Simulation summary

When Th₅SbTe₄ (I4/m) (element: Te) is calculated with r²SCAN+rVV10, harmonic, the r2SCAN frequency of the lowest optical mode at Γ (negative values denote imaginary frequencies) is -12 cm-1, the ω_max(Γ) (r2SCAN, no LO-TO splitting) is 162 cm-1, the ω_min at cell-doubling q-points (r2SCAN, negative if imaginary) is -47 cm-1, the r2SCAN imaginary soft-mode frequency (most negative value, 0 if none) is -47 cm-1 and the upper limit of the r2SCAN phonon spectrum is 163 cm-1. When In2TiF6 (P-3m1) is calculated with r²SCAN+rVV10, harmonic (remark: relaxed again to a volume 13% smaller than its try's), the r2SCAN frequency of the lowest optical mode at Γ (negative values denote imaginary frequencies) is -21 cm-1, the ω_max(Γ) (r2SCAN, no LO-TO splitting) is 584 cm-1, the ω_min at cell-doubling q-points (r2SCAN, negative if imaginary) is -10 cm-1, the r2SCAN imaginary soft-mode frequency (most negative value, 0 if none) is -21 cm-1 and the upper limit of the r2SCAN phonon spectrum is 631 cm-1. We ran r²SCAN, harmonic on LaNb2Ge2 (I4/mmm) and found that its r2SCAN frequency of the lowest optical mode at Γ (negative values denote imaginary frequencies) is 126 cm-1, its ω_max(Γ) (r2SCAN, no LO-TO splitting) is 256 cm-1, its ω_min at cell-doubling q-points (r2SCAN, negative if imaginary) is 85 cm-1, its r2SCAN imaginary soft-mode frequency (most negative value, 0 if none) is 0 cm-1, its upper limit of the r2SCAN phonon spectrum is 266 cm-1 and its average phonon frequency (r2SCAN) is 168 cm-1. When ScTi3N4 (Cmmm) is calculated with r²SCAN, harmonic, the r2SCAN frequency of the lowest optical mode at Γ (negative values denote imaginary frequencies) is 160 cm-1, the ω_max(Γ) (r2SCAN, no LO-TO splitting) is 654 cm-1, the ω_min at cell-doubling q-points (r2SCAN, negative if imaginary) is -58 cm-1, the r2SCAN imaginary soft-mode frequency (most negative value, 0 if none) is -58 cm-1 and the upper limit of the r2SCAN phonon spectrum is 654 cm-1. We ran r²SCAN, harmonic on ScHfSb (P4/nmm) and found that its r2SCAN frequency of the lowest optical mode at Γ (negative values denote imaginary frequencies) is 90 cm-1, its ω_max(Γ) (r2SCAN, no LO-TO splitting) is 213 cm-1, its ω_min at cell-doubling q-points (r2SCAN, negative if imaginary) is 33 cm-1, its r2SCAN imaginary soft-mode frequency (most negative value, 0 if none) is 0 cm-1, its upper limit of the r2SCAN phonon spectrum is 213 cm-1 and its average phonon frequency (r2SCAN) is 142 cm-1. We ran r²SCAN+rVV10, harmonic on SnAsS (P-1) and found that its r2SCAN frequency of the lowest optical mode at Γ (negative values denote imaginary frequencies) is 56 cm-1, its ω_max(Γ) (r2SCAN, no LO-TO splitting) is 352 cm-1, its ω_min at cell-doubling q-points (r2SCAN, negative if imaginary) is 20 cm-1, its r2SCAN imaginary soft-mode frequency (most negative value, 0 if none) is 0 cm-1, its upper limit of the r2SCAN phonon spectrum is 355 cm-1 and its average phonon frequency (r2SCAN) is 169 cm-1. We ran r²SCAN+rVV10, harmonic on Mg2HgSe3 (Cc) (element: Hg) and found that its r2SCAN frequency of the lowest optical mode at Γ (negative values denote imaginary frequencies) is 27 cm-1, its ω_max(Γ) (r2SCAN, no LO-TO splitting) is 303 cm-1, its ω_min at cell-doubling q-points (r2SCAN, negative if imaginary) is 22 cm-1, its r2SCAN imaginary soft-mode frequency (most negative value, 0 if none) is 0 cm-1, its upper limit of the r2SCAN phonon spectrum is 325 cm-1 and its average phonon frequency (r2SCAN) is 162 cm-1. When MnTaO₄ (P2₁/c) is calculated with harmonic phonons (r²SCAN, with PBEsol+U's Born charges), the r2SCAN frequency of the lowest optical mode at Γ (negative values denote imaginary frequencies) is 44 cm-1, the ω_max(Γ) (r2SCAN, no LO-TO splitting) is 861 cm-1, the ω_min at cell-doubling q-points (r2SCAN, negative if imaginary) is -10 cm-1, the r2SCAN imaginary soft-mode frequency (most negative value, 0 if none) is -10 cm-1 and the upper limit of the r2SCAN phonon spectrum is 867 cm-1. We ran r²SCAN, harmonic on Mn2ZnN (Cmcm) and found that its r2SCAN frequency of the lowest optical mode at Γ (negative values denote imaginary frequencies) is 79 cm-1, its ω_max(Γ) (r2SCAN, no LO-TO splitting) is 572 cm-1, its ω_min at cell-doubling q-points (r2SCAN, negative if imaginary) is 44 cm-1, its r2SCAN imaginary soft-mode frequency (most negative value, 0 if none) is 0 cm-1, its upper limit of the r2SCAN phonon spectrum is 656 cm-1 and its average phonon frequency (r2SCAN) is 266 cm-1. We ran r²SCAN, harmonic on LuAgTe₂ (P3m1) and found that its r2SCAN frequency of the lowest optical mode at Γ (negative values denote imaginary frequencies) is 51 cm-1, its ω_max(Γ) (r2SCAN, no LO-TO splitting) is 160 cm-1, its ω_min at cell-doubling q-points (r2SCAN, negative if imaginary) is 16 cm-1, its r2SCAN imaginary soft-mode frequency (most negative value, 0 if none) is 0 cm-1, its upper limit of the r2SCAN phonon spectrum is 172 cm-1 and its average phonon frequency (r2SCAN) is 91 cm-1. When Ag₂CuSbTe₄ (I-42m) (element: Te) is calculated with r²SCAN+rVV10, harmonic, the r2SCAN frequency of the lowest optical mode at Γ (negative values denote imaginary frequencies) is 34 cm-1, the ω_max(Γ) (r2SCAN, no LO-TO splitting) is 175 cm-1, the ω_min at cell-doubling q-points (r2SCAN, negative if imaginary) is 21 cm-1, the r2SCAN imaginary soft-mode frequency (most negative value, 0 if none) is 0 cm-1, the upper limit of the r2SCAN phonon spectrum is 178 cm-1 and the average phonon frequency (r2SCAN) is 103 cm-1. We ran r²SCAN, harmonic on BiBO₃ (P2₁/c) and found that its r2SCAN frequency of the lowest optical mode at Γ (negative values denote imaginary frequencies) is 56 cm-1, its ω_max(Γ) (r2SCAN, no LO-TO splitting) is 1271 cm-1, its ω_min at cell-doubling q-points (r2SCAN, negative if imaginary) is 39 cm-1, its r2SCAN imaginary soft-mode frequency (most negative value, 0 if none) is 0 cm-1, its upper limit of the r2SCAN phonon spectrum is 1355 cm-1 and its average phonon frequency (r2SCAN) is 472 cm-1. When TlCdF₃ (Pm-3m) (element: Tl) is calculated with r²SCAN, harmonic, the r2SCAN frequency of the lowest optical mode at Γ (negative values denote imaginary frequencies) is -45 cm-1, the ω_max(Γ) (r2SCAN, no LO-TO splitting) is 425 cm-1, the ω_min at cell-doubling q-points (r2SCAN, negative if imaginary) is -78 cm-1, the r2SCAN imaginary soft-mode frequency (most negative value, 0 if none) is -78 cm-1 and the upper limit of the r2SCAN phonon spectrum is 506 cm-1. When defect chalcopyrite HgGa₂S₄ (I-4) (element: Hg) is calculated with r²SCAN, harmonic, the r2SCAN frequency of the lowest optical mode at Γ (negative values denote imaginary frequencies) is 54 cm-1, the ω_max(Γ) (r2SCAN, no LO-TO splitting) is 364 cm-1, the ω_min at cell-doubling q-points (r2SCAN, negative if imaginary) is 33 cm-1, the r2SCAN imaginary soft-mode frequency (most negative value, 0 if none) is 0 cm-1, the upper limit of the r2SCAN phonon spectrum is 387 cm-1 and the average phonon frequency (r2SCAN) is 208 cm-1. When La2Ni2Si (Immm) is calculated with r²SCAN+rVV10, harmonic, the r2SCAN frequency of the lowest optical mode at Γ (negative values denote imaginary frequencies) is 78 cm-1, the ω_max(Γ) (r2SCAN, no LO-TO splitting) is 299 cm-1, the ω_min at cell-doubling q-points (r2SCAN, negative if imaginary) is 38 cm-1, the r2SCAN imaginary soft-mode frequency (most negative value, 0 if none) is 0 cm-1, the upper limit of the r2SCAN phonon spectrum is 299 cm-1 and the average phonon frequency (r2SCAN) is 133 cm-1. When Na₂AlRhO₄ (C2/m) is calculated with r²SCAN, harmonic, the r2SCAN frequency of the lowest optical mode at Γ (negative values denote imaginary frequencies) is 188 cm-1, the ω_max(Γ) (r2SCAN, no LO-TO splitting) is 608 cm-1, the ω_min at cell-doubling q-points (r2SCAN, negative if imaginary) is 87 cm-1, the r2SCAN imaginary soft-mode frequency (most negative value, 0 if none) is 0 cm-1, the upper limit of the r2SCAN phonon spectrum is 710 cm-1 and the average phonon frequency (r2SCAN) is 382 cm-1. We ran r²SCAN, harmonic on Sc₃PtZn₂ (P-3m1) (element: Pt) and found that its r2SCAN frequency of the lowest optical mode at Γ (negative values denote imaginary frequencies) is 64 cm-1, its ω_max(Γ) (r2SCAN, no LO-TO splitting) is 250 cm-1, its ω_min at cell-doubling q-points (r2SCAN, negative if imaginary) is 27 cm-1, its r2SCAN imaginary soft-mode frequency (most negative value, 0 if none) is 0 cm-1, its upper limit of the r2SCAN phonon spectrum is 272 cm-1 and its average phonon frequency (r2SCAN) is 151 cm-1. When RuTa₂O₇F (Cmmm) is calculated with harmonic phonons (r²SCAN, with PBEsol+U's Born charges), the r2SCAN frequency of the lowest optical mode at Γ (negative values denote imaginary frequencies) is 72 cm-1, the ω_max(Γ) (r2SCAN, no LO-TO splitting) is 831 cm-1, the ω_min at cell-doubling q-points (r2SCAN, negative if imaginary) is 39 cm-1, the r2SCAN imaginary soft-mode frequency (most negative value, 0 if none) is 0 cm-1, the upper limit of the r2SCAN phonon spectrum is 1000 cm-1 and the average phonon frequency (r2SCAN) is 378 cm-1. When PbSnTe2 (R-3m) is calculated with r²SCAN, harmonic, the r2SCAN frequency of the lowest optical mode at Γ (negative values denote imaginary frequencies) is -28 cm-1, the ω_max(Γ) (r2SCAN, no LO-TO splitting) is 108 cm-1, the ω_min at cell-doubling q-points (r2SCAN, negative if imaginary) is 23 cm-1, the r2SCAN imaginary soft-mode frequency (most negative value, 0 if none) is -28 cm-1 and the upper limit of the r2SCAN phonon spectrum is 131 cm-1. As measured, Pb0.5Sn0.5Te (alloy, cubic rocksalt, Fm-3m) has a highest zone-centre phonon of 41.13 cm⁻¹ (300 K, inelastic neutron scattering). When ScHf₃N₄ (Pm-3m) (element: Sc) is calculated with r²SCAN, harmonic, the r2SCAN frequency of the lowest optical mode at Γ (negative values denote imaginary frequencies) is 150 cm-1, the ω_max(Γ) (r2SCAN, no LO-TO splitting) is 512 cm-1, the ω_min at cell-doubling q-points (r2SCAN, negative if imaginary) is 111 cm-1, the r2SCAN imaginary soft-mode frequency (most negative value, 0 if none) is 0 cm-1, the upper limit of the r2SCAN phonon spectrum is 554 cm-1 and the average phonon frequency (r2SCAN) is 339 cm-1. When defect chalcopyrite MnGa₂S₄ is calculated with harmonic phonons (r²SCAN, with PBEsol+U's Born charges), the r2SCAN frequency of the lowest optical mode at Γ (negative values denote imaginary frequencies) is 106 cm-1, the ω_max(Γ) (r2SCAN, no LO-TO splitting) is 357 cm-1, the ω_min at cell-doubling q-points (r2SCAN, negative if imaginary) is 53 cm-1, the r2SCAN imaginary soft-mode frequency (most negative value, 0 if none) is 0 cm-1, the upper limit of the r2SCAN phonon spectrum is 381 cm-1 and the average phonon frequency (r2SCAN) is 223 cm-1. When Ba3O2Cl (P-3m1) is calculated with r²SCAN, harmonic, the r2SCAN frequency of the lowest optical mode at Γ (negative values denote imaginary frequencies) is 60 cm-1, the ω_max(Γ) (r2SCAN, no LO-TO splitting) is 237 cm-1, the ω_min at cell-doubling q-points (r2SCAN, negative if imaginary) is 34 cm-1, the r2SCAN imaginary soft-mode frequency (most negative value, 0 if none) is 0 cm-1, the upper limit of the r2SCAN phonon spectrum is 261 cm-1 and the average phonon frequency (r2SCAN) is 147 cm-1. We ran r²SCAN, harmonic on Ba(BF4)F (Pmn21) and found that its r2SCAN frequency of the lowest optical mode at Γ (negative values denote imaginary frequencies) is -14 cm-1, its ω_max(Γ) (r2SCAN, no LO-TO splitting) is 1167 cm-1, its ω_min at cell-doubling q-points (r2SCAN, negative if imaginary) is 19 cm-1 and its upper limit of the r2SCAN phonon spectrum is 1246 cm-1. We ran r²SCAN, harmonic on Ca2Ta2O7 (Fd-3m) and found that its r2SCAN frequency of the lowest optical mode at Γ (negative values denote imaginary frequencies) is 53 cm-1, its ω_max(Γ) (r2SCAN, no LO-TO splitting) is 911 cm-1, its ω_min at cell-doubling q-points (r2SCAN, negative if imaginary) is 51 cm-1, its r2SCAN imaginary soft-mode frequency (most negative value, 0 if none) is 0 cm-1, its upper limit of the r2SCAN phonon spectrum is 918 cm-1 and its average phonon frequency (r2SCAN) is 340 cm-1. When Li₂MgH₄ (Pbam) is calculated with r²SCAN+rVV10, harmonic, the r2SCAN frequency of the lowest optical mode at Γ (negative values denote imaginary frequencies) is 141 cm-1, the ω_max(Γ) (r2SCAN, no LO-TO splitting) is 1343 cm-1, the ω_min at cell-doubling q-points (r2SCAN, negative if imaginary) is 89 cm-1, the r2SCAN imaginary soft-mode frequency (most negative value, 0 if none) is 0 cm-1, the upper limit of the r2SCAN phonon spectrum is 1353 cm-1 and the average phonon frequency (r2SCAN) is 667 cm-1. We ran r²SCAN+rVV10, harmonic on NaBiSe2 (R-3m) and found that its r2SCAN frequency of the lowest optical mode at Γ (negative values denote imaginary frequencies) is 70 cm-1, its ω_max(Γ) (r2SCAN, no LO-TO splitting) is 173 cm-1, its ω_min at cell-doubling q-points (r2SCAN, negative if imaginary) is 32 cm-1, its r2SCAN imaginary soft-mode frequency (most negative value, 0 if none) is 0 cm-1, its upper limit of the r2SCAN phonon spectrum is 206 cm-1 and its average phonon frequency (r2SCAN) is 113 cm-1. We ran r²SCAN, harmonic on Ca2Zn7Ga (P-4m2) and found that its r2SCAN frequency of the lowest optical mode at Γ (negative values denote imaginary frequencies) is 53 cm-1, its ω_max(Γ) (r2SCAN, no LO-TO splitting) is 213 cm-1, its ω_min at cell-doubling q-points (r2SCAN, negative if imaginary) is 27 cm-1, its r2SCAN imaginary soft-mode frequency (most negative value, 0 if none) is 0 cm-1, its upper limit of the r2SCAN phonon spectrum is 226 cm-1 and its average phonon frequency (r2SCAN) is 134 cm-1. When LiRuIn₂ (Fm-3m) is calculated with r²SCAN+rVV10, harmonic, the r2SCAN frequency of the lowest optical mode at Γ (negative values denote imaginary frequencies) is 148 cm-1, the ω_max(Γ) (r2SCAN, no LO-TO splitting) is 348 cm-1, the ω_min at cell-doubling q-points (r2SCAN, negative if imaginary) is 62 cm-1, the r2SCAN imaginary soft-mode frequency (most negative value, 0 if none) is 0 cm-1, the upper limit of the r2SCAN phonon spectrum is 363 cm-1 and the average phonon frequency (r2SCAN) is 179 cm-1. We ran r²SCAN, harmonic on β′-MgAg and found that its r2SCAN frequency of the lowest optical mode at Γ (negative values denote imaginary frequencies) is 206 cm-1, its ω_max(Γ) (r2SCAN, no LO-TO splitting) is 206 cm-1, its ω_min at cell-doubling q-points (r2SCAN, negative if imaginary) is 50 cm-1, its r2SCAN imaginary soft-mode frequency (most negative value, 0 if none) is 0 cm-1, its upper limit of the r2SCAN phonon spectrum is 254 cm-1 and its average phonon frequency (r2SCAN) is 149 cm-1. When GaGe₂Sb (R3m) is calculated with r²SCAN, harmonic, the r2SCAN frequency of the lowest optical mode at Γ (negative values denote imaginary frequencies) is 52 cm-1, the ω_max(Γ) (r2SCAN, no LO-TO splitting) is 264 cm-1, the ω_min at cell-doubling q-points (r2SCAN, negative if imaginary) is 41 cm-1, the r2SCAN imaginary soft-mode frequency (most negative value, 0 if none) is 0 cm-1, the upper limit of the r2SCAN phonon spectrum is 264 cm-1 and the average phonon frequency (r2SCAN) is 164 cm-1. We ran r²SCAN, harmonic on cubic ScB₁₂ (element: Sc) and found that its r2SCAN frequency of the lowest optical mode at Γ (negative values denote imaginary frequencies) is -57 cm-1, its ω_max(Γ) (r2SCAN, no LO-TO splitting) is 1108 cm-1, its ω_min at cell-doubling q-points (r2SCAN, negative if imaginary) is 123 cm-1, its r2SCAN imaginary soft-mode frequency (most negative value, 0 if none) is -57 cm-1 and its upper limit of the r2SCAN phonon spectrum is 1108 cm-1. When Hg₃BeS₄ (I-42m) is calculated with r²SCAN+rVV10, harmonic, the r2SCAN frequency of the lowest optical mode at Γ (negative values denote imaginary frequencies) is 25 cm-1, the ω_max(Γ) (r2SCAN, no LO-TO splitting) is 504 cm-1, the ω_min at cell-doubling q-points (r2SCAN, negative if imaginary) is 20 cm-1, the r2SCAN imaginary soft-mode frequency (most negative value, 0 if none) is 0 cm-1, the upper limit of the r2SCAN phonon spectrum is 525 cm-1 and the average phonon frequency (r2SCAN) is 206 cm-1.